Simulation summary

r²SCAN+rVV10 run on BNO4 (space group P21, monoclinic), (101) surface plane finished: surface energy γ = 0.11 J/m2
r2SCAN run on B5C2 (space group C2, monoclinic) finished: ρ = 2.70 g cm⁻³, ΔE vs. competing phases = 59 meV atom⁻¹, cohesive energy of the solid = 6.65 eV atom⁻¹
r²SCANh run on Mg2Al4ZrSiN8 (space group P1, triclinic) finished: theoretical smallest direct gap = 4.68 eV, theoretical band gap with SOC = 4.43 eV, ρ = 3.60 g cm⁻³, ΔE vs. competing phases = 80 meV atom⁻¹
r2SCAN run on Li2B2Se5 (space group C2/c, monoclinic) finished: atomic volume = 18.6 A^3/atom; vs experimental value: volume = 18.25 Å³/atom (diffraction)
r2SCAN run on Ti3MoN4 (space group Pm-3m, cubic) finished: atomic volume = 9.6 A^3/atom
r2SCAN run on KBa7Ni8O24 (space group P-6m2, hexagonal) finished: magnetization M = 0.02 μB per atom
r2SCAN run on Ag3PdGaO4 (space group P21/m, monoclinic), ISPIN = 1 finished: atomic volume = 13.0 A^3/atom
diffusion Monte Carlo on cohesion (with LDA's fixed nodes) run on LiI (space group P63/mmc) finished: E_coh (DMC) = 2.90 eV atom⁻¹; vs experimental value: LiI (Fm-3m): cohesive energy = 2.8 eV per atom (from formation heats)
r2SCAN run on GaGe2As (space group R3m, rhombohedral) finished: bulk modulus K = 71 GPa
r2SCAN run on GeN (space group C2/m) finished: ΔHf = 0.05 eV atom⁻¹
r2SCAN run on Nd2Co3Ga (space group R-3m, rhombohedral) finished: ρ = 8.33 g cm⁻³, DOS(EF) = 0.651 per eV per atom
r2SCAN run on Fe3Co3Si2 (space group R3m, rhombohedral) finished: atomic volume = 10.8 A^3/atom
r2SCAN run on Sr2CoRh (space group P2/m, monoclinic) finished: ρ = 4.51 g cm⁻³, ΔE vs. competing phases = 55 meV atom⁻¹, cohesive energy of the solid = 3.54 eV atom⁻¹, DOS(EF) = 0.54 per eV per atom
r²SCAN+rVV10 run on AuTaWTe5 (space group C2/m, monoclinic) finished: atomic volume = 27.6 A^3/atom
r2SCAN run on TiRu2 (space group P-1, triclinic) finished: magnetization M = 0.00 μB per atom
LDA run on Ti2RuCu2 (space group I4/mmm, tetragonal), (110) surface plane finished: surface energy γ = 2.19 J/m2
r2SCAN run on Co4Rh7Zn2Ga6Ge (space group P4/mmm, tetragonal) finished: shear modulus G = 79 GPa, elastic modulus (E) = 207 GPa
r2SCAN run on Li13Ti15C135 (space group Cmmm) finished: ρ = 2.63 g cm⁻³, ΔE vs. competing phases = 37 meV atom⁻¹, cohesive energy of the solid = 7.02 eV atom⁻¹, DOS(EF) = 0.14 per eV per atom
r²SCAN+rVV10 run on Fe3TaSe5 (space group P-1, triclinic) finished: ρ = 6.42 g cm⁻³, ΔE vs. competing phases = 36 meV atom⁻¹, cohesive energy of the solid = 4.60 eV atom⁻¹, DOS(EF) = 0.12 per eV per atom
r2SCAN run on Y4MnFe2GaO12 (space group P21/c, monoclinic) finished: atomic volume = 11.2 A^3/atom
r2SCAN run on Ba2(AsO4)F (space group C2/m, monoclinic) finished: magnetization M = 0.00 μB per atom
r²SCAN+rVV10 run on CsVN2 (space group Fd-3m, cubic) finished: magnetization M = 0.00 μB per atom
r2SCAN run on Ca2Ag2SiO5 (space group P-1, triclinic) finished: atomic volume = 13.9 A^3/atom
r2SCAN run on Ba3YN3 (space group C2/m, monoclinic) finished: atomic volume = 23.5 A^3/atom